Simulation summary

crystal, symmetry, case, experimental value, theory, volume [Å³/atom]
CdCu4S5, I-4, -, -, MACE-MPA-0 (machine-learned potential), 19
Be2Ge, Fm-3m, -, -, MACE-MPA-0 (machine-learned potential), 13
MgScAlHfO6, R3, -, -, DFT-PBEsol, 11
intermetallic Ca2Ni4AgBi3, "P-4m2, no. 115", -, -, vdW-DF3-opt1, 20
actinium cadmium bismuth oxide AcCd2BiO6, "R3, no. 146", -1.2% (0001) biaxial strain, -, DFT-PBEsol, 15
LaAlSiO5, "C2/c, no. 15", -, -, DFT-PBEsol, 11
Cr5Ge3C, P63/mcm, -1.2% uniaxial strain along [0001], -, PET-OMat-S (machine-learned potential), 12
lanthanum niobate, "I41/a, no. 88", -, LaNbO4 (C2/c): volume 13.95 Å³/atom (diffraction), MACE-MPA-0 (machine-learned potential), 15
intermetallic Ta10Nb3, "P-1, no. 2", at a pressure of 6 GPa, -, PET-MAD-S 1.6 (machine-learned potential), 17
intermetallic La4MgIn3, "R-3m, no. 166", -, -, rev-vdW-DF2, 31
intermetallic ZnNi5, "P6/mmm, no. 191", -, -, DFT-r2SCAN, 12
Tl2Ga2S3Te, "Pm, no. 6", -, -, DFT-r2SCAN, 26